DFT results

Pt3PdSi4 (Pm, monoclinic) (uniaxial [100] strain of +1%) was studied in PBE, where its average volume per atom equals 15.4 Å^3/atom.
rhombohedral SbI3 (R-3, rhombohedral) (under 4 GPa pressure) was studied in PET-MAD-S 1.6+D3(BJ) (machine-learned potential), where its average volume per atom equals 34.3 Å^3/atom. Measurements on SbI3 (R-3) at ambient pressure find a volume of 42.20 Å³/atom (diffraction).